Computed values

Ga2AlP3 (space group P3m1), (11-20) surface, 3.9 Å film by DFT (LDA) → theoretical smallest valence-to-conduction band gap at the same k-point 2.141 eV
PbBrI (space group P3m1), freestanding sheet, 1L by HSE06@PBE → theoretical smallest valence-to-conduction band gap at the same k-point 3.847 eV
Zn₂Cd₃S₃Se₂ (11-20) (space group R3m), film thickness 8.1 Å by DFT-r2SCAN → theoretical smallest valence-to-conduction band gap at the same k-point 2.142 eV
indium aluminum arsenide (In₂AlAs₃) (space group I-4m2) by DFT-PBE (remark: doubtful: the gap is so narrow that the bands may be crossed or inverted) → theoretical smallest valence-to-conduction band gap at the same k-point 0.140 eV
ordered Hf₀.₅Zr₀.₅O₂ (space group P2₁/m) by DFT-PBE → theoretical smallest valence-to-conduction band gap at the same k-point 4.436 eV
Si2CGe (space group P3m1), (11-20) surface, 6.8 Å film by DFT-PBE (remark: doubtful: the gap is so narrow that the bands may be crossed or inverted) → theoretical smallest valence-to-conduction band gap at the same k-point 0.512 eV
HfO2 (space group Pbca) by optB88-vdW → theoretical smallest valence-to-conduction band gap at the same k-point 3.979 eV; vs measured: HfO2 (phase not stated): smallest direct gap = 5.9 eV
ordered Sc₀.₅Ga₀.₅N (11-20) (space group P3m1), film thickness 10.1 Å by HSE03 → theoretical smallest valence-to-conduction band gap at the same k-point 2.697 eV
ordered PbS₀.₈Se₀.₂ (100) (space group I4/mmm), film thickness 8.3 Å by vdW-DF-C09 → theoretical smallest valence-to-conduction band gap at the same k-point 1.173 eV
zinc tin antimonide (ZnSnSb₂), film, in (110) orientation,, ≈9-Å-thick layer by HSE06@PBE → theoretical smallest valence-to-conduction band gap at the same k-point 1.028 eV
mercury zinc telluride (Hg₂ZnTe₃) (space group Imm2), (010) facet, film thickness 20.0 Å by DFT-PBEsol → theoretical smallest valence-to-conduction band gap at the same k-point 0.589 eV
Bi₂SSeTe (space group R3m) by PBE+D3 → theoretical smallest valence-to-conduction band gap at the same k-point 0.780 eV
orthorhombic AIS by SCAN → theoretical smallest valence-to-conduction band gap at the same k-point 0.887 eV; vs measured: band gap = 1.96 eV (orthorhombic, single crystal)
AlInPSb (space group R3m) by PBE+D3(BJ) → theoretical smallest valence-to-conduction band gap at the same k-point 0.152 eV
Bi3SbTe6 (space group Pm), sheet, 1 layer by rev-vdW-DF2 → theoretical smallest valence-to-conduction band gap at the same k-point 1.126 eV
ordered Ge₀.₅Si₀.₅O₂ (space group C2/m) by HSE06@PBE → theoretical smallest valence-to-conduction band gap at the same k-point 6.339 eV
ordered Hf₀.₅Zr₀.₅S₂ (space group C2/m), freestanding sheet, number of layers: 2 by rev-vdW-DF2 → theoretical smallest valence-to-conduction band gap at the same k-point 1.044 eV
ordered Mg₀.₅Zn₀.₅O (space group R3m) by HSE03 → theoretical smallest valence-to-conduction band gap at the same k-point 2.936 eV; vs measured: Mg0.5Zn0.5O (alloy, P63mc): band gap = 4.5 eV (film)
cobalt antimony sulfide (CoSbS) (space group P2₁3), (001) facet, film thickness 8.8 Å by revPBE → theoretical smallest valence-to-conduction band gap at the same k-point 0.311 eV; vs measured: bulk CoSbS (Pbca): band gap = 0.69 eV (polycrystal, Arrhenius slope of the intrinsic resistivity above 700 K)
aluminium vanadate (AlVO₄) (space group I-4m2), (100) facet, film thickness 7.4 Å by DFT-PBE → theoretical smallest valence-to-conduction band gap at the same k-point 1.420 eV
ordered Cd₀.₅Zn₀.₅S (11-20) (space group R3m), film thickness 7.9 Å by HSE06@PBE → theoretical smallest valence-to-conduction band gap at the same k-point 2.988 eV
GeSc2Te4 (space group I-4m2), (100) surface, 5.9 Å film by DFT-PBEsol → theoretical smallest valence-to-conduction band gap at the same k-point 1.111 eV
AlInPAs (11-20) (space group R3m), film thickness 6.2 Å by HSE06@PBE → theoretical smallest valence-to-conduction band gap at the same k-point 1.145 eV
In3AlP4 (space group P3m1), (11-20) surface, 10.2 Å film by HSE06@PBE → theoretical smallest valence-to-conduction band gap at the same k-point 2.250 eV; vs measured: In3AlP4 (alloy, P63mc): band gap = 2.05 eV (nanostructure, 300 K, cathodoluminescence)